[DFT (r2SCAN)] orthorhombic Cu2ZnGeTe4 [Ama2, orthorhombic], -0.75% uniaxial strain along [010]: average volume per atom = 27.1 Å³/atom
[DFT (r2SCAN)] tetragonal PbSnS2 (lead tin sulfide) [P4/mmm, tetragonal]: average volume per atom = 25.6 Å³/atom
[PET-MAD-S 1.6 (machine-learned potential)] tetragonal Sr2OPo [P4/nmm, tetragonal]: average volume per atom = 27.8 Å³/atom
[MACE-MPA-0 (machine-learned potential)] monoclinic Ga2Al6N6AsP [Cm, monoclinic], +2% uniaxial strain along [100]: average volume per atom = 13.3 Å³/atom
[DFT-PBEsol] KSrBi [P4/nmm]: average volume per atom = 44.7 Å³/atom
[DFT-PBEsol] rhombohedral Bi [R-3m], +0.75% uniaxial strain along [11-20]: average volume per atom = 34.5 Å³/atom; vs expt.: unstrained Bi (R-3m): volume 34.99 Å³/atom (4 K, diffraction)
[DFT (r2SCAN)] CePd2Zn3 [P6/mmm] (remark: doubtful): average volume per atom = 17.6 Å³/atom
[DFT (r2SCAN)] LaRuCrSi2 [I-4m2]: average volume per atom = 18.0 Å³/atom
[DFT-PBEsol] hexagonal Sr2Ag2PSb [P-6m2, hexagonal], +1.5% biaxial strain in the (10-10) plane: average volume per atom = 25.6 Å³/atom
[WC] tetragonal MgSc2Co intermetallic [P4/mmm, tetragonal]: average volume per atom = 19.0 Å³/atom
[DFT (r2SCAN)] rhombohedral Hg3BeS4 (mercury beryllium sulfide) [R3m, rhombohedral]: average volume per atom = 23.0 Å³/atom
[HISS] MgPt5Sn [P4/mmm]: average volume per atom = 16.7 Å³/atom